Calculated properties

- B2 ScAg [Pm-3m]: r2SCAN mean atomic volume 19.9 Å³ per atom; vs experiment: volume 19.86 Å³/atom (diffraction)
- VCuI2F [P2/m]: PET-OMat-S (machine-learned potential) mean atomic volume 25.2 Å³ per atom
- Co4N [P-43m]: PBEsol mean atomic volume 10.0 Å³ per atom
- Ti3NiSi4 [Pmc21]: LDA mean atomic volume 13.6 Å³ per atom
- ordered Si0.5Ge0.125Sn0.375 [R3m], +1.6% biaxial strain in the (0001) plane: PBEsol mean atomic volume 25.9 Å³ per atom
- cesium hexachloropalladate(IV) [Fm-3m]: LDA mean atomic volume 26.4 Å³ per atom
- V2Se5 [I4/mmm], at 6 GPa: revPBE mean atomic volume 30.4 Å³ per atom
- MoSSe [Imm2]: PBE+D3(BJ) mean atomic volume 18.5 Å³ per atom
- Cs2Zn2Sb2SeS5 [Cm]: PET-MAD-S 1.6 (machine-learned potential) mean atomic volume 28.9 Å³ per atom
- Ag2CuIn3Sn2 [Pm]: PET-OMAD-S (machine-learned potential) mean atomic volume 21.8 Å³ per atom
- ordered Ta0.5Nb0.5O2 [P21/c], +2.4% biaxial strain in the (100) plane: PBEsol mean atomic volume 11.9 Å³ per atom
- WTiO4 [Cmmm], +3% biaxial strain in the (010) plane: r2SCAN mean atomic volume 11.3 Å³ per atom